Computed values

[HSE06 hybrid DFT] LaRuSn, (001) thin film, thickness t ≈ 10 Å (ordered-cell indices), Ce substitution at the outermost La sites: computed E_gap = 0.00 eV
[DFT (PBEsol)] Pd5Se (C2/m), (010) surface, 10.8 Å film: computed E_gap = 0.00 eV
[HSEsol] NbNi2 (Cmcm), (110) surface, 7.7 Å film: computed E_gap = 0.00 eV
[r2SCAN meta-GGA] Sn₂Cd₃SeTe₄ (#139): computed E_gap = 0.00 eV
[HSE12s] PtNiAuGa (P4mm): computed E_gap = 0.00 eV
[HSE06 hybrid DFT] V₂Pt₃Pd (100) (#65), film thickness 7.7 Å: computed E_gap = 0.00 eV
[HSE12] BeCd₃S₂Te₂ (112̄0) (#160), film thickness 10.5 Å: computed E_gap = 2.42 eV
[r2SCAN meta-GGA] BaMgBiF (P4/nmm), (100) surface, 11.6 Å film: computed E_gap = 1.04 eV; vs experiment: bulk BaMgBiF (LaOAgS-type (1111) tetragonal, P4/nmm): band gap = 0.9 eV (powder, diffuse reflectance)